First-principles data

With DFT-r2SCAN, we obtain for a neutral Nb antisite on the Ta site in Ta2NbWS8 in P-6m2 (vs. pure elements, 36 atoms/cell) (remark: doubtful: it includes the strain energy of another functional's geometry) a formation enthalpy of 0.0 eV. Calculations on AgSnSiSe4 in C2 with DFT-r2SCAN yield a density of states within about 0.4 eV of the Fermi energy of 0.360 states/eV per atom. With DFT-HSE06, we obtain for a neutral Ca vacancy in ordered CaMg0.5Zn1.5 in P6_3/mmc (calculated in a cell of 36 atoms) a density of states within about 0.4 eV of the Fermi energy of 0.444 states/eV per atom. With DFT (LDA), we obtain for a neutral P vacancy in B6PAs3Sb2 in P3m1 (vs. pure elements, 48 atoms/cell) (remark: doubtful: it includes the strain energy of another functional's geometry) a formation enthalpy of 4.0 eV. Calculations on an Y-for-Sn substitution in δ-AuSn (dopant: Y, 6.25%) with optB88-vdW yield a density of states within about 0.4 eV of the Fermi energy of 0.367 states/eV per atom. With DFT-PBEsol, we obtain for a Zn-for-Sn substitution in TiRhCoSn in F-43m (substitution level 1/8) (remark: not the ground state) a substitution energy of 0.0 eV. With PET-OMat-S (machine-learned potential), we obtain for the (11-20) surface of B5PAs3Sb in R3m (5.1 Å film) a surface energy of 1.3 J m⁻². With vdW-DF-cx, we obtain for a neutral Li vacancy (site 1 of 3) in Li5NbO5 in C2/c (44-atom cell) a total spin moment per cell of 0.995 μ_B and a largest atomic spin magnetic moment of 0.219 μ_B. With DFT-PBEsol, we obtain for an Y-for-vanadium substitution in L12 VPt3 (substitution level 1/8) (remark: doubtful) a total spin moment per cell of 8.096 μ_B. Calculations on the (100) surface plane of LaAu2Ag2 in I4/mmm (t_film = 8.0 Å) with DFT-PBEsol (remark: doubtful) yield a density of states within about 0.2 eV of the Fermi energy of 0.490 states/eV per atom. Calculations on a Re-for-Ge substitution in stannite Cu2ZnGeSe4 in I-42m (substitution level 1/4) with DFT-r2SCAN yield a total spin moment per cell of 1.074 μ_B and a largest atomic spin magnetic moment of 0.580 μ_B. With DFT-HSE06, we obtain for Ta5Ga3 in I4/mcm (remark: doubtful: it includes the strain energy of another functional's geometry) a ΔEf of -0.4 eV/atom. In the lab, it shows a formation enthalpy of -226.4 kJ/mol (powder, direct synthesis calorimetry at 1373 K). With DFT-HSE06, we obtain for the (100) surface plane of TaCo5 in Cmmm (t_film = 3.6 Å) (remark: doubtful) a spin polarisation near the Fermi level of 33.63 %. Calculations on the (100) surface plane of TlCuBiCl6 in C2 (t_film = 10.4 Å) with DFT-r2SCAN yield an E_vac − E_CBM of 6.3 eV. Calculations on a neutral Ba vacancy in BaCu in R-3m (calculated in a cell of 28 atoms) with DFT-PBEsol (remark: doubtful: the average over energy may be far from the value at the Fermi level itself, and can even change the other way) yield a density of states within about 0.4 eV of the Fermi energy of 0.760 states/eV per atom. Calculations on the (010) surface of Hf3P in Cmcm (15.4 Å film) with DFT-HSE06 yield a computed band gap of 0.0 eV.